First-principles data

RPA@r2SCAN predicts that RhSr2H5 [I4mm, #107] has an E_form of -0.59 eV/atom.
PET-OMat-S (machine-learned potential) gives Ti3Cu4 [I4/mmm] (-1.2% biaxial strain in the (001) plane) a mean atomic volume of 13.8 A^3/atom. Measurements on unstrained Ti3Cu4 (I4/mmm) find a volume of 13.86 Å³/atom (diffraction).
rVV10 predicts that PbSrPCl [Pmm2, #25] (remark: doubtful) has a harmonic average of the effective mass of holes over crystal directions of 1.252 m_e.
DFT (r2SCAN) gives Sn5S4Se [I4/m, #87] an E_form of -0.39 eV/atom.